Computed values

With DFT (PBEsol), we obtain for RbPbCl3 (space group I4/mcm) an energy of formation of -1.53 eV/atom.
Calculations on orthorhombic C1 Ta1 (space group Cmcm) with AM05 yield a density of states within about 0.2 eV of the Fermi level of 0.273 states/eV per atom and a mean Fermi velocity of 7.062 10⁵ m/s.
With PET-OMat-S (machine-learned potential), we obtain for orthorhombic Cd1 Ge1 K2 S1 Se3 (space group Cmm2) a shear modulus (Hill average) of 9.95 GPa, a Young's modulus (Hill average) of 25.64 GPa, a highest zone-centre vibration of the computed cell of 345.2 cm⁻¹, an energy relative to the Cm order of 0.407 meV/atom, a Poisson's ratio (Hill average) of 0.289 and a longitudinal speed of sound in a polycrystal of 2.931 km/s.
With DFT (PBEsol), we obtain for tetragonal Fe1 Sn4 (space group P4/mcc) (+1% isotropic strain within the (001) plane) a density of states within about 0.2 eV of the Fermi level of 0.464 states/eV per atom and a mean in-plane stress, positive in tension of 0.888 GPa.
Calculations on NbN (space group Fm-3m) (on the lattice of HfN) with DFT (r2SCAN) yield a mean Fermi velocity of 8.165 10⁵ m/s, a shear modulus (Hill average) of 99.77 GPa, a Young's modulus (Hill average) of 261.3 GPa, an elastic constant C11 of 458.0 GPa, an elastic constant C12 of 113.7 GPa and an elastic constant C44 of 68.11 GPa. Experiment gives unstrained NbN (Fm-3m) a shear modulus of 165 GPa (Voigt average of elastic constants measured by neutron scattering), a Young's modulus of 400 GPa (sound velocity), a C11 of 608 GPa (295 K, neutron scattering), a C12 of 134 GPa (295 K, neutron scattering) and a C44 of 117 GPa (295 K, neutron scattering).
With DFT (PBEsol), we obtain for fluorite CaF2 (-3% isotropic strain within the (110) plane) a volume of 12.8 Å³/atom. In the lab, unstrained CaF2 (Fm-3m) shows a volume of 13.59 Å³/atom (diffraction).
Calculations on tetragonal Cu1 Ir4 Sb3 Sr2 (space group P-4m2) with DFT (r2SCAN) yield a density of 10.90 g/cm³, a mean distance to the nearest neighbour of 2.749 Å, a lattice constant a of 4.366 Å and a mean distance from the Ir site to its first shell of neighbours of 2.617 Å.
With DFT (PBEsol), we obtain for Zr3B2 (space group P4/mbm) a volume of 14.7 Å³/atom.